First-principles data

According to DFT-r2SCAN, β-silicon nitride (space group No. 176) (remark: doubtful: it includes the strain energy of another functional's geometry) has a heat of formation of -1.33 eV atom⁻¹. As measured, Si3N4 (P63/m) has a formation enthalpy of -828 kJ/mol (powder, 298.15 K, fluorine combustion calorimetry). At the PET-OMat-S (machine-learned potential) level, Fe2CoNiB2 (space group No. 8) shows a K0 of 238 GPa. At the PET-MAD-S 1.6 (machine-learned potential) level, the (11-20) Ga3Al2As4Sb surface (space group No. 160) (6.1 Å thick film) shows a surface energy per unit area of 0.71 J m⁻². At the DFT-PBEsol level, MnFeAlGaF10 (space group No. 8) shows an average volume per atom of 12.0 A^3/atom.